| Formula | Symmetry | Case | Theory | Remark | Result | measured |
|---|---|---|---|---|---|---|
| nitratine (NaNO3) | R-3c | - | PBEsol | doubtful | c 16.44 Å | a = 5.07, c = 16.822 Å |
| MnFe | P4/mmm | -3% biaxial strain in the (100) plane | PBEsol | doubtful | c 3.326 Å; crystallographic density Dx 9.510 g/cc; average nearest-neighbour interatomic distance 2.352 Å; shortest Mn–neighbor distance in the first coordination shell 2.352 Å; longest Mn–neighbour distance in the first coordination sphere 2.473 Å; lattice strain perpendicular to the (100) planes 1.976 % | - |
| Ag2BaS2 | P-3m1, No. 164 | (10-10) biaxial strain, ε = -1.5% | PBEsol | - | c 7.041 Å; crystallographic density Dx 6.117 g/cc; average nearest-neighbour interatomic distance 2.700 Å; shortest S–neighbor distance in the first coordination shell 2.605 Å; longest S–neighbour distance in the first coordination sphere 2.620 Å; lattice strain perpendicular to the (10-10) planes 1.306 % | unstrained Ag2BaS2 (P-3m1): a = 4.386, c = 7.194 Å (X-ray diffraction) |
| GaInSe2 | I4/mcm, No. 140 | uniaxial strain ∥ [100]: +2.4% | LDA | - | c 6.186 Å; crystallographic density Dx 5.974 g/cc; average nearest-neighbour interatomic distance 2.588 Å; shortest In–neighbor distance in the first coordination shell 3.093 Å; longest In–neighbour distance in the first coordination sphere 3.332 Å | unstrained GaInSe2 (I4/mcm): a = 8.051, c = 6.317 Å (X-ray diffraction) |
| CdPbSSe | R3m, No. 160 | (10-10) biaxial strain, ε = +2% | PBEsol | - | c 20.31 Å; crystallographic density Dx 7.345 g/cc; average nearest-neighbour interatomic distance 2.793 Å; shortest S–neighbor distance in the first coordination shell 2.694 Å; longest S–neighbour distance in the first coordination sphere 2.998 Å; lattice strain perpendicular to the (10-10) planes -1.992 % | - |
| Al10MoW | P312, No. 149 | uniaxial strain ∥ [11-20]: -1% | PBEsol | - | c 8.844 Å; crystallographic density Dx 5.046 g/cc; average nearest-neighbour interatomic distance 2.735 Å; shortest Mo–neighbor distance in the first coordination shell 2.731 Å; longest Mo–neighbour distance in the first coordination sphere 2.826 Å; average transverse strain 0.208 % | - |
| lanthanum monochloride | R-3m, No. 166 | - | r2SCAN+D3(BJ) | doubtful: two programs disagree under rev-vdW-DF2 | c 27.70 Å | a = 4.103, c = 27.596 Å (ZrBr type, single crystal, X-ray diffraction) |
| BaCaO6Ti2 | I-42m, No. 121 | (100) biaxial strain, ε = +1.2% | PBEsol | - | c 7.965 Å; crystallographic density Dx 5.086 g/cc; average nearest-neighbour interatomic distance 2.097 Å; shortest O–neighbor distance in the first coordination shell 1.964 Å; longest O–neighbour distance in the first coordination sphere 1.992 Å; lattice strain perpendicular to the (100) planes -0.789 % | - |
| Au5Sb | R32 | - | PBE | doubtful | c 14.02 Å | - |
| La2SSe2 | P-6m2, No. 187 | (10-10) biaxial strain, ε = +1.2% | PBE | - | c 9.551 Å; crystallographic density Dx 4.376 g/cc; average nearest-neighbour interatomic distance 2.935 Å; shortest S–neighbor distance in the first coordination shell 2.674 Å; longest S–neighbour distance in the first coordination sphere 2.676 Å; lattice strain perpendicular to the (10-10) planes -1.265 % | - |
| Ni3ISn2N | R3m | -1.5% uniaxial strain along [1-100] | PBEsol | - | c 12.37 Å; crystallographic density Dx 7.763 g/cc; average nearest-neighbour interatomic distance 2.095 Å; shortest Sn–neighbor distance in the first coordination shell 2.259 Å; longest Sn–neighbour distance in the first coordination sphere 2.726 Å; average transverse strain 0.501 % | - |
| CuFe2O6Sr3 | P4/mmm, No. 123 | uniaxial strain ∥ [100]: +0.75% | PBE | - | c 10.61 Å; crystallographic density Dx 5.350 g/cc; average nearest-neighbour interatomic distance 2.130 Å; shortest Cu–neighbor distance in the first coordination shell 1.966 Å; longest Cu–neighbour distance in the first coordination sphere 1.987 Å; average transverse strain -0.217 % | - |
| Ge5Si7 | P3m1 | -1.5% biaxial strain in the (10-10) plane | PBE | - | c 19.18 Å; crystallographic density Dx 3.653 g/cc; average nearest-neighbour interatomic distance 2.379 Å; shortest Si–neighbor distance in the first coordination shell 2.355 Å; longest Si–neighbour distance in the first coordination sphere 2.409 Å; lattice strain perpendicular to the (10-10) planes 0.679 % | - |
| CNbSiZr | R3m, No. 160 | - | r2SCAN | doubtful | c 19.46 Å; mean distance between the zirconium site and the 3 closest atoms 2.296 Å | - |
| GeSn3Te4 | R3m, No. 160 | (10-10) biaxial strain, ε = -1.2% | PBEsol | - | c 10.70 Å; crystallographic density Dx 6.588 g/cc; average nearest-neighbour interatomic distance 2.959 Å; shortest Te–neighbor distance in the first coordination shell 2.859 Å; longest Te–neighbour distance in the first coordination sphere 3.353 Å; lattice strain perpendicular to the (10-10) planes 1.117 % | - |
| STeW | P-6m2, No. 187 | uniaxial strain ∥ [11-20]: +1.2% | PBE+D3(BJ) | - | c 12.92 Å; crystallographic density Dx 9.232 g/cc; average nearest-neighbour interatomic distance 2.566 Å; shortest S–neighbor distance in the first coordination shell 2.439 Å; longest S–neighbour distance in the first coordination sphere 2.450 Å; average transverse strain -0.208 % | - |
| lead(IV) fluoride | I4/mmm, No. 139 | - | PBE+D3(BJ) | doubtful | c 8.206 Å; shortest F–neighbor distance in the first coordination shell 1.982 Å | a = 4.247, c = 8.028 Å |
| KNiP3O9 | R3 | -0.75% biaxial strain in the (11-20) plane | PBE | - | c 7.032 Å; crystallographic density Dx 2.641 g/cc; average nearest-neighbour interatomic distance 1.655 Å; shortest P–neighbor distance in the first coordination shell 1.500 Å; longest P–neighbour distance in the first coordination sphere 1.636 Å; lattice strain perpendicular to the (11-20) planes 0.359 % | unstrained KNiP3O9 (R3): a = 10.076, c = 6.962 Å (diffraction) |
| CuGdSb2 | P4/nmm, No. 129 | (100) biaxial strain, ε = -0.5% | PBE | - | c 9.898 Å; crystallographic density Dx 8.300 g/cc; average nearest-neighbour interatomic distance 2.899 Å; shortest Gd–neighbor distance in the first coordination shell 3.190 Å; longest Gd–neighbour distance in the first coordination sphere 3.303 Å; lattice strain perpendicular to the (100) planes 0.439 % | - |
| GaLu2O6Sc | P-6m2, No. 187 | uniaxial strain ∥ [1-100]: +3% | LDA | - | c 11.65 Å; crystallographic density Dx 7.602 g/cc; average nearest-neighbour interatomic distance 2.011 Å; shortest Ga–neighbor distance in the first coordination shell 1.862 Å; longest Ga–neighbour distance in the first coordination sphere 2.036 Å; average transverse strain -1.013 % | - |
| orthorhombic tridymite (silicon(IV) oxide) | C2221, No. 20 | uniaxial strain ∥ [100]: +1.6% | PBE | doubtful | c 8.435 Å | SiO2 (C2221): a = 5.034, b = 8.755, c = 8.212 Å (diffraction, on the paper's own axes) |
| HfO8Ti3 | P3m1, No. 156 | - | PBE | doubtful | c 9.888 Å; mean distance between the hafnium site and the 4 closest atoms 1.940 Å | - |
| HfNbO4 | I41/amd, No. 141 | (100) biaxial strain, ε = +1.5% | PBE | - | c 10.26 Å; crystallographic density Dx 8.526 g/cc; average nearest-neighbour interatomic distance 2.191 Å; shortest Hf–neighbor distance in the first coordination shell 2.202 Å; longest Hf–neighbour distance in the first coordination sphere 2.209 Å; lattice strain perpendicular to the (100) planes -0.817 % | - |
| GaNbO6Pb2 | P4/mmm, No. 123 | (100) biaxial strain, ε = +1% | PBEsol | - | c 8.015 Å; crystallographic density Dx 8.810 g/cc; average nearest-neighbour interatomic distance 2.112 Å; shortest O–neighbor distance in the first coordination shell 1.973 Å; longest O–neighbour distance in the first coordination sphere 2.030 Å; lattice strain perpendicular to the (100) planes -0.674 % | - |